Experimentally, unstrained Bi2O2Se (I4/mmm) has a hole mass of 0.3 m_e (single crystal, transverse, ARPES).
Q: What does PBEsol give for tetragonal Bi2O2Se in I4/mmm ((001) biaxial strain, ε = +0.75%)?
A: The directionally averaged hole effective mass (harmonic mean) is 0.481 m0, the E(ε) − E(0) is 1.146 meV/atom and the average in-plane stress (σxx + σyy)/2 (tensile > 0) is 1.506 GPa.

Q: What does r2SCAN give for half-Heusler ScNiSb in F-43m (P = 2.5 GPa)?
A: The directionally averaged hole effective mass (harmonic mean) is 0.326 m0.

Task: estimate the GLLB-SC result for stishovite (SiO2) in P42/mnm (-1.2% uniaxial strain along [110]).
Answer: directionally averaged hole effective mass (harmonic mean) 1.417 m0

Task: estimate the PBE result for MgZn2Se2Te in P3m1.
Answer: directionally averaged hole effective mass (harmonic mean) 0.253 m0

Task: estimate the PBEsol result for trigonal ScAlP2 in P3m1.
Answer: directionally averaged hole effective mass (harmonic mean) 2.238 m0, G_VRH 14.91 GPa, polycrystalline Young's modulus (Hill) 41.88 GPa, elastic modulus C11 101.6 GPa and elastic modulus C12 55.38 GPa

Task: estimate the PW91 result for NaCl-type SrS (uniaxially strained by +1% along [001]).
Answer: directionally averaged hole effective mass (harmonic mean) 0.524 m0

As measured, SiC (P63mc) has a hole mass of 1 m_e (6H).
Q: What does GFN1-xTB (tight binding) give for 6H-SiC in P63mc?
A: The directionally averaged hole effective mass (harmonic mean) is 0.888 m0.

When unstrained InP (F-43m) is measured, the hole mass is 0.64 m_e (weighted average).
Q: What does PBE give for cubic InP in F-43m (uniaxially strained by -1.5% along [001])?
A: The directionally averaged hole effective mass (harmonic mean) is 0.089 m0, the E(ε) − E(0) is 1.019 meV/atom and the uniaxial stress σ (positive in tension) is -0.802 GPa.